First-principles data

| Compound | Symmetry | System | Functional | Remark | Calculated Eg [eV] | measured |
|---|---|---|---|---|---|---|
| ordered Mg₀.₅Zn₀.₅O | No. 156 | (0001) in-plane biaxial strain of +1.5% | HSE06@PBE | - | 3.7 | Mg0.5Zn0.5O (alloy, P63mc): band gap = 4.5 eV (film) |
| K₂TaNbO₆ | No. 123 | - | HSE06@PBE | - | 3.5 | KTa0.5Nb0.5O3 (alloy): band gap = 3.6 eV |
| wurtzite AlP | P63mc | +3% uniaxial strain along [11-20], other dimensions held | PBEsol | - | 1.5 | unstrained AlP (zincblende, F-43m): band gap = 2.4 eV (indirect) |
| rutile titanium(IV) oxide | No. 136 | - | r²SCAN | - | 2.2 | band gap = 3.1 eV (rutile, nominal reported gap) |
| RbLiPb2Cl6 | P4/mmm | on the lattice of CsLiPb2Cl6 | HSE06@PBE | - | 2.1 | - |
| TiZrGe₂O₈ | No. 119 | same cell size and shape as HfZrGe₂O₈ | PBE | - | 2.7 | - |
| Cd₃In₂GeO₈ | No. 8 | - | PBE+D3 | - | 0.4 | - |
| tetragonal perovskite potassium metaniobate | - | -2.25% axial strain in the [110] direction | GW (G₀W₀@PBE) | - | 2.9 | - |
| Ga₂InBAs₄ | No. 6 | (001) in-plane biaxial strain of +3.6% | r²SCAN | doubtful: the gap is so narrow that the bands may be crossed or inverted | 0.1 | - |
| wurtzite silver monoiodide | - | - | LDA | - | 1.1 | band gap = 2.8 eV |
| KAgMnS2 | I-4m2 | - | PBEsol | not the ground state | 0.7 | - |
| Al4SbAs3 | P-43m | +2.25% biaxial strain in the (001) plane | PBEsol | - | 0.5 | - |
| ordered GaSe₀.₂₅S₀.₇₅ | No. 156 | - | PBE0@PBE | - | 2.8 | - |
| SrLi₃AuSb₂ | No. 160 | - | LDA | - | 0.0 | - |
| PbSnCTe | R3m | +1% uniaxial strain along [11-20] | PBE | - | 0.0 | - |
| LiTl₂Bi₃Se₆ | No. 12 | - | PBE | - | 0.4 | - |
| orthorhombic bismuth metasilicate | No. 36 | - | PBE+D3 | - | 2.7 | - |
| AlGa3N2Sb2 | Cm | at 4.5 GPa | PBE | - | 0.0 | - |
| ScPb₂SbO₆ | No. 123 | (100) in-plane biaxial strain of +3.6%, no out-of-plane cell relaxation | PBE | - | 1.9 | - |
| zirconium(IV) oxide (ZrO₂) | No. 137 | (110) in-plane biaxial strain of -1% | HSE06@PBE | - | 6.0 | unstrained ZrO2 (tetragonal, P42/nmc): band gap = 5.8 eV |
| CdSn₅O₆ | No. 25 | - | LDA | - | 0.0 | - |
| orthorhombic zinc silicon nitride | No. 33 | (010) in-plane biaxial strain of +1.6% | TASK | - | 4.5 | - |
| HfZrTi₂O₈ | No. 25 | - | LDA | - | 2.2 | - |
| alpha-caesium lead triiodide | - | - | B3PW91 | - | 1.9 | - |